formula; symmetry; case; method; volume [Å3/atom]; observed
Pt₂Si; I4/mmm, No. 139; +2.25% uniaxial strain along [100]; CHGNet 0.3.0 (machine-learned potential); 15.8; unstrained Pt2Si (I4/mmm): volume = 15.49 Å³/atom (diffraction)
CuIrW₂; Pmm2, No. 25; -; PET-OMat-S (machine-learned potential); 14.7; -
rock-salt ZrN; -; -; r2SCAN; 12.1; volume = 11.99 Å³/atom (diffraction)
Pb₃BaSe₄; Pm-3m, No. 221; -; PET-OMAD-S (machine-learned potential); 30.3; -
ZnMgO₂; P-4m2, No. 115; +1% biaxial strain in the (100) plane; PBE+rVV10L; 12.3; -
breithauptite (NiSb); -; -; r2SCAN+rVV10; 17.0; volume = 17.28 Å³/atom (diffraction)
HgTe; F-43m; at 2 GPa; PBEsol; 33.2; HgTe (F-43m) at ambient pressure: volume = 34.01 Å³/atom (diffraction)
cooperite (PtS); -; at 12 GPa; PBEsol; 17.0; PtS (P42/mmc) at ambient pressure: volume = 18.36 Å³/atom (diffraction)
hexagonal VB₂; -; at 15 GPa; LDA; 7.2; VB2 (P6/mmm) at ambient pressure: volume = 7.82 Å³/atom (diffraction)
BiTlS₂; R-3m, No. 166; at 6 GPa; PBEsol; 23.6; BiTlS2 (R-3m) at ambient pressure: volume = 26.59 Å³/atom (295 K, diffraction)
antifluorite K2Se; Fm-3m; -; PBE; 38.8; volume = 37.69 Å³/atom (diffraction)
zinc-blende BP; -; +3% biaxial strain in the (001) plane; WC; 12.4; unstrained BP (F-43m): volume = 11.77 Å³/atom (diffraction)